DFT results

evGW@r2SCAN gives KScIn2Br6 in R3 (at 1.5 GPa) a calculated minimum vertical band gap of 5.479 eV.

r²SCAN gives orthorhombic MnB$_{4}$ in Immm, no. 71 (sheared by +4.5% between the [001] and [100] axes) a DOS within ~0.2 eV of E$_{F}$ of 0.099 states/eV per atom, a spin polarisation near the Fermi level of -21.05 %, a largest local magnetic moment (spin contribution) of 0.717 μB, an E$_{strained}$ − E$_{unstrained}$ of 11.43 meV/atom and a σ$_{shear}$ of 11.15 GPa.

LDA gives triclinic C$_{10}$H$_{14}$O$_{4}$Ni in P$\bar{1}$, no. 2 (remark: doubtful) an average electron effective mass of 6.55 m₀.

WC predicts that cubic antiperovskite Ca$_{3}$GeO (+3% biaxial (001) strain at constant perpendicular cell length) has an E$_{strained}$ − E$_{unstrained}$ of 16.42 meV/atom and a mean in-plane normal stress in the tension-positive convention of 4.065 GPa.

PET-OMat-S (machine-learned potential) predicts that tetragonal TaRu$_{5}$CoAl$_{5}$ in I$\bar{4}$m2, no. 119 has an E$_{form}$ of -0.7 eV/atom.

PET-OMat-S (machine-learned potential) gives tetragonal Pd$_{2}$CuGa in P4/mmm, no. 123 (+1.6% biaxial (001) strain at constant perpendicular cell length) an E$_{strained}$ − E$_{unstrained}$ of 6.919 meV/atom and a mean in-plane normal stress in the tension-positive convention of 4.680 GPa.

r²SCAN predicts that Mg2Pd5P2 in P4/mmm has an E$_{form}$ of -0.7 eV/atom.

HSE06 predicts that orthorhombic LaSO in Cmce, no. 64 has a calculated band gap of 2.6 eV. In the lab, LaSO (Cmce) shows a band gap of 2.56 eV (powder, diffuse reflectance).

r²SCAN predicts that orthorhombic Co$_{6}$RuNi in Pmm2, no. 25 has an E$_{form}$ of 0.1 eV/atom.

r²SCAN predicts that Sb2AgTe4 in P3m1 (remark: doubtful: it includes the strain energy of another functional's geometry) has an E$_{form}$ of 0.1 eV/atom.

LDA gives tetragonal Ba$_{6}$Bi$_{3}$O$_{2}$ in I4/mmm, no. 139 a DOS within ~0.4 eV of E$_{F}$ of 0.622 states/eV per atom.

HSE06 predicts that trigonal SrTiV$_{2}$O$_{8}$ in P$\bar{3}$m1, no. 164 (initial symmetry P$\bar{3}$m1) has a calculated band gap of 3.8 eV.